{"formula": "CoAs2 (cobalt diarsenide)", "sg": "P-1", "case": "V_As^× center (site 2 of 2), simulation box of 36 atoms", "xc": "rSCAN", "net spin moment of the cell [μB]": 1, "largest spin moment on one atom [μB]": 0.620}
{"formula": "PtAuIn4", "sg": "R-3m", "case": "(11-20) surface, 4.6 Å film", "xc": "PBEsol", "density of states within about 0.2 eV of the Fermi level [states/eV per atom]": 0.525}
{"formula": "Co-Au-Pb compound CoAuPb4", "sg": "I422", "case": "(100) face, film 10.3 angstroms in thickness", "xc": "SevenNet-l3i5 (machine-learned potential)", "surface energy [J/m²]": 0.15}
{"formula": "PdSSe", "sg": "Pca21", "case": "V_S^× center, 24-atom supercell, referenced to the pure elements", "xc": "r²SCAN+rVV10", "formation energy [eV]": 2.07}
{"formula": "ordered Hf0.75Zr0.25O2", "sg": "I-42m", "xc": "PBE", "static dielectric constant": 148.8}
{"formula": "ordered NiGe0.5Si0.5", "case": "slab model of the (100) surface, approximately 9 Å thick, with Ti on the outermost Ge sites", "xc": "PBEsol", "mean distance to the nearest neighbour [Å]": 2.335, "height between the outermost atoms [Å]": 7.857, "distance from a replaced site to the nearest atom of the rest of the film [Å]": 2.476}
{"formula": "HfO9Pb3SnZr", "sg": "Pm", "xc": "r2SCAN", "volume [Å³ per atom]": 14.2}
{"formula": "ordered Ga0.75Al0.25Sb", "sg": "Pmm2", "case": "Te_Sb center (next to 2 Al and 2 Ga), on 1 of 16 sublattice sites", "xc": "PBEsol", "remark": "doubtful", "substitution energy [eV]": 0.29}
{"formula": "C2GeSi2Sn", "sg": "I-4m2", "case": "As_Sn center, on 1 of 5 sublattice sites", "xc": "PBEsol", "density of states within about 0.4 eV of the Fermi level [states/eV per atom]": 0.132}
{"formula": "GeO8Si2Sn", "sg": "Pm", "xc": "PBE+D3(BJ)", "remark": "doubtful: it includes the strain energy of another functional's geometry", "energy of mixing from SnSiO4 and GeSiO4 in the Pmn21 structure [meV/atom]": 17.52}
{"formula": "anatase (titanium dioxide)", "xc": "PBE", "calculated smallest direct gap [eV]": 2.488, "experiment": "smallest direct gap = 3.5 eV (anatase)"}
{"formula": "HfNbAlC (hafnium niobium aluminum carbide)", "sg": "P-3m1", "case": "(10-10) face, film 8.3 angstroms in thickness", "xc": "PBE", "mean distance to the nearest neighbour [Å]": 2.335, "distance between the film's outermost nuclei [Å]": 7.026, "shortest distance between two atoms [Å]": 2.141}
{"formula": "InS (indium monosulfide)", "sg": "Pnnm", "case": "As_S center, 12.5% As substitution", "xc": "HSE06", "remark": "doubtful", "net spin moment of the cell [μB]": 0.500, "largest spin moment on one atom [μB]": 0.170}
{"formula": "NbWS4", "sg": "P-6m2", "case": "neutral Nb-on-W antisite, 24-atom cell", "xc": "LDA", "remark": "doubtful", "density of states within about 0.4 eV of the Fermi level [states/eV per atom]": 0.480}
{"formula": "beta-gallium oxide", "sg": "C2/m", "case": "(100) face, film 17.9 angstroms in thickness", "xc": "PBE+D4", "electron affinity [eV]": 4.77, "experiment": "electron affinity = 4 eV (single crystal, (100) face, photoemission spectroscopy)"}
{"formula": "awaruite (FeNi3)", "case": "(111) face, film 8.2 angstroms in thickness", "xc": "LDA", "work function [eV]": 5.08}